DFT results

- monoclinic In1 Mg2 Na1 Se4 (Cm, no. 8): HSE06 calculated electronic band gap 1.95 eV
- triclinic Br1 Cl1 N1 (P-1, no. 2): evGW@r2SCAN calculated electronic band gap 5.50 eV
- beta-AgMgSb (P4/nmm, no. 129): r2SCAN calculated electronic band gap 0.00 eV [experiment: AgMgSb (I-4c2): band gap 0.16 eV (estimate from experiment)]
- orthorhombic nickel monoboride (Cmcm, no. 63): HSE03 calculated electronic band gap 0.00 eV [experiment: band gap 0 eV (metallic, no gap)]